DFT results

As measured, GeSe (Pnma) has a volume of 22.57 Å³/atom (diffraction). Within PW91, rhombohedral GeSe (space group R3m) is found to have a volume of 23.5 Å3/atom. GeSiC2 (space group #187) was studied in r2SCAN+rVV10, where its volume equals 15.1 Å3/atom. In experiments on GaNb3 (Pm-3n), the volume is 17.21 Å³/atom (diffraction). A15 GaNb3 was studied in SevenNet-l3i5 (machine-learned potential), where its volume equals 17.6 Å3/atom. Al2MgSe4 (space group #227) was studied in GGA-PBEsol, where its volume equals 22.1 Å3/atom.